Calculations on wolframite-type TaScO4 with HSE06 yield a calculated band gap of 5.76 eV. With HSE06@PBE, we obtain for rhombohedral Ag6AsPS6 in R3, #146 a calculated band gap of 1.81 eV. Calculations on the (001) face of trirutile-type Ta2MgO6 (slab thickness = 18.4 Å) with SCAN yield a calculated band gap of 3.05 eV. Measurements on Ta2MgO6 (P42/mnm) find an optical gap of 4.28 eV (at an unstated temperature, from the absorption edge in transmission, on a single crystal). Calculations on the (100) face of tetragonal MoWC in I-4m2, #119 (slab thickness = 8.6 Å) with PBE yield a calculated band gap of 0.00 eV. With HSE06, we obtain for a 2D form of monoclinic Bi2Sb2SeTe5 in C2/m, #12 (layer number N = 1) a calculated band gap of 1.07 eV. With PBEsol, we obtain for a sheet of Si3H (with Br for the outermost H) a calculated band gap of 0.76 eV. With PBEsol, we obtain for the (0001) surface of α-quartz SiO2 in P3221 (7.3 Å film) a calculated band gap of 3.63 eV. In the lab, bulk SiO2 (quartz, P3121) shows a band gap of 9.0 eV (approximate). Calculations on the (010) face of monoclinic TaLaBa2O6 in C2/m, #12 (slab thickness = 9.1 Å) with PBEsol yield a calculated band gap of 2.20 eV. Calculations on rhombohedral AlLaO3 with GW (G0W0 from PBE) yield a calculated band gap of 5.95 eV. Experiment gives it a band gap of 5.6 eV (single crystal, optical measurement). Calculations on the (010) face of orthorhombic RbO in Immm, #71 (slab thickness = 11.9 Å) with PBEsol yield a calculated band gap of 1.18 eV. Calculations on the (11-20) surface of CuZnS2 in P3m1 (3.7 Å film) with PBE yield a calculated band gap of 0.00 eV. Calculations on the (010) face of orthorhombic In3P2Sb in Imm2, #44 (slab thickness = 19.3 Å) with HSE06 yield a calculated band gap of 0.99 eV.